Crystal  Space group  expt.  Functional  Remark  Calculated bandgap [eV]
orthorhombic Zn4Ga5Al3O16  Pmma, orthorhombic  -  r2SCAN  -  3.54
hexagonal KZnAs  P-6m2, hexagonal  -  r2SCAN+rVV10  -  0.75
monoclinic AgAuSiSe3  Cc, monoclinic  -  r2SCAN+rVV10  -  1.35
Ca2Ta2O7  Fd-3m  -  HSE06  -  3.85
trigonal SnGe2O6  P-31m, trigonal  -  evGW0  -  4.27
NaCuO2  Pnma  -  r2SCAN+U  -  1.45
monoclinic Pt3SnO8  Pm, monoclinic  -  HSE06  -  2.91
monoclinic Ag2MgF8  P2_1/c, monoclinic  -  HSE06  -  3.19
rhombohedral AlRe3O12 (aluminum perrhenate)  R3, rhombohedral  -  r2SCANh  -  5.47
orthorhombic PbNb2O6 (lead metaniobate)  Pbcn, orthorhombic  -  HSE06  -  4.26
rhombohedral TlBiPo2  R-3m, rhombohedral  -  HSE06  without spin-orbit coupling  0.11
orthorhombic CaLu3CO3  Pmmm, orthorhombic  -  r2SCAN  -  0.00
Rb8In27Sb19  R3m  -  HSE06  -  0.48
monoclinic TiSn3Ge4O16  P2, monoclinic  -  HSE06  -  4.09
PbF2  Fm-3m  band gap 5.84 eV (298 K, reflectance)  G0W0 with spin-orbit coupling  -  6.73
CdCN2  P63/mmc  -  r2SCAN+D4  -  2.70